GGA-PBEsol predicts that RhCuAg2 in P4/mmm has a magnetic moment per atom of 0.10 μ_B/atom. AM05 gives Hf2TaC3 in P-3m1, No. 164 (fixed TaNb2C3 cell) a N(E) within ~0.2 eV of E_F of 0.223 states/eV per atom. GGA-PBEsol gives NbVC in P3m1, No. 156 (fixed TaNbC cell) an average nearest-neighbor distance of 2.128 Å and a V-site bond length averaged over the 3 nearest neighbours of 2.085 Å. Tersoff (force field) gives 3C-SiC (uniaxial [001] strain of +2%) a strain energy of 3.933 meV/atom and a uniaxial tensile stress (negative in compression) of 6.143 GPa. GGA-PBE gives rutile GeO2 (external pressure of 12 GPa) an atomic volume of 9.3 A^3/atom. When GeO2 (P42/mnm) at ambient pressure is measured, the volume is 9.20 Å³/atom (diffraction). revPBE+D3(BJ) predicts that Ca4S3O in Pm-3m, No. 221 has a bulk modulus K of 67 GPa. GGA-PBEsol gives NiH in Fm-3m a lattice parameter along the a axis of 3.670 Å, a crystal density of 8.020 g/cm^3 and an average nearest-neighbor distance of 1.835 Å. Measurements on it find a = 3.74 Å (NaCl type). PET-OMAD-S (machine-learned potential) gives rock salt TlCl in Fm-3m, No. 225 (remark: without LO-TO splitting) a highest-frequency Γ mode without LO–TO splitting of 79 1/cm. In the lab, TlCl (Pm-3m) shows a zone-centre TO phonon of 63 cm⁻¹ (infrared reflectivity oscillator fit). r2SCAN meta-GGA gives Ta2NbC3 in P-3m1, No. 164 a C33 of 577.8 GPa, a C44 of 258.5 GPa, a direction-averaged Drude plasma frequency of 7.614 eV, a ħω_p,ab of 7.676 eV, a ħω_p,c of 7.491 eV and a ρ × λ (directional average) of 7.564 10⁻¹⁶ Ω m². HSE06@PBE gives ZnO (-0.5% equibiaxial strain in (0001)) a calculated energy band gap of 2.58 eV. When unstrained ZnO (P63mc) is measured, the band gap is 3.2 eV (300 K). PBE+SOC gives WC-type TaC an atomic volume of 11.6 A^3/atom. Measurements on TaC (Fm-3m) find a volume of 11.04 Å³/atom (diffraction). GGA-PBE gives zircon-type ScAsO4 in I41/amd an atomic volume of 12.0 A^3/atom.